Task: estimate the revPBE result for Ba3Mn2Se8 in R-3m.
Answer: magnetic moment per atom 0.3 μ_B/atom

Q: What does HSE06@PBE give for Cd3ZnS4 in Pm (with the lattice vectors of Cd3ZnSe4)?
A: The calculated bandgap is 1.8 eV.

Q: What does AM05 give for In2GaAlSe6 in P-6m2?
A: The V/N is 24 Å³/atom.

Task: estimate the PET-MAD-S 1.6 (machine-learned potential) result for Ga2B3N4Sb in R3m (remark: doubtful: it includes the strain energy of another functional's geometry).
Answer: formation energy per atom -0.5 eV per atom

Q: What does GGA-PBE give for Sr2MgReO6 in Fm-3m (+2.25% [001]/[110] shear strain)?
A: The electronic density of states near the Fermi level (within about 0.2 eV) is 0.368 states/eV per atom, the near-EF spin polarization is 75.54 %, the highest spin magnetic moment among all atomic sites is 0.422 Bohr magnetons, the strain-induced change in total energy is 1.578 meV/atom and the shearing stress is 1.759 GPa.

Q: What does PET-OMat-S (machine-learned potential) give for calcite-type VBO3?
A: The frequency of the lowest Γ-point optical mode (negative values denote imaginary frequencies) is 214.0 cm⁻¹.

Q: What does LAK give for TiNbN2 in P4/mmm (remark: doubtful: it includes the strain energy of another functional's geometry)?
A: The energy relative to the P2/m phase is 24.14 meV/atom.

Q: What does PBE+D3(BJ) give for BaGeCO in P3m1?
A: The formation energy per atom is -0.6 eV per atom.

Q: What does PET-OMAD-S (machine-learned potential) give for rocksalt InAs in Fm-3m (remark: without LO-TO splitting)?
A: The ω_max(Γ) is 125 cm⁻¹.
Experimentally, InAs (F-43m) has a highest zone-centre phonon of 214.8 cm⁻¹.

Q: What does r²SCAN give for Nb2W2As3P5 in Cm (+1% axial strain in the [010] direction)?
A: The strain-induced change in total energy is 1.130 meV/atom and the uniaxial stress σ (positive in tension) is 2.012 GPa.

Q: What does GGA-PBE give for rock-salt SrSe in Fm-3m?
A: The V/N is 31 Å³/atom.
When it is measured, the volume is 30.23 Å³/atom (diffraction).

Q: What does HSE give for SiGe in R-3m (+1% (0001) biaxial strain)?
A: The calculated bandgap is 1.0 eV.
Experimentally, Si0.5Ge0.5 (alloy, amorphous) has an optical gap of 1.45 eV (film, hydrogenated a-Si,Ge:H, about 50 at.% Ge, glow discharge, Tauc plot).

Q: What does GGA-PBEsol give for V3Fe in Fm-3m (on the lattice of V3Mo)?
A: The frequency of the lowest Γ-point optical mode (negative values denote imaginary frequencies) is 209.0 cm⁻¹.

Q: What does DFT-LDA give for VNbSe4 in P-6m2 (remark: doubtful: it includes the strain energy of another functional's geometry)?
A: The formation energy per atom is -0.8 eV per atom.

Q: What does GGA-PBEsol give for W3MoO12 in P4/mmm?
A: The formation energy per atom is -2.1 eV per atom.

Task: estimate the r²SCAN result for CdZnS2 in P-4m2.
Answer: total (electronic + ionic) dielectric constant 9